Computed values

## alpha-Al4SiC4
r²SCAN results
a: 3.276 angstrom
c-axis lattice parameter: 21.69 angstrom
density ρ: 3.033 g/cc
avg. NN distance rNN: 1.937 angstrom
min. Al–1NN distance: 1.909 angstrom
lab value: a = 3.275, c = 21.708 Å (hexagonal, Al/Si disordered on 2a sites, 300 K, neutron powder diffraction), density 3.03 g/cm³ (hexagonal)

## MoN2F4 (P-1, No. 2), uniaxial strain ε = +0.8% along [100]
r²SCAN+rVV10 results
a: 3.290 angstrom
b: 4.462 angstrom
c-axis lattice parameter: 7.565 angstrom
density ρ: 3.016 g/cc
avg. NN distance rNN: 1.687 angstrom
min. F–1NN distance: 1.874 angstrom

## AgLi2NaI4 (I-42m, No. 121)
r²SCAN results
a: 6.626 angstrom
c-axis lattice parameter: 13.21 angstrom
density ρ: 3.737 g/cc
avg. NN distance rNN: 2.831 angstrom

## RbLiZnF6 (P312), -1.5% uniaxial strain along [0001]
r²SCAN results
a: 5.150 angstrom
c-axis lattice parameter: 6.002 angstrom
density ρ: 3.273 g/cc
avg. NN distance rNN: 1.993 angstrom
min. Zn–1NN distance: 1.885 angstrom
largest Zn–ligand distance in the first coordination shell: 1.885 angstrom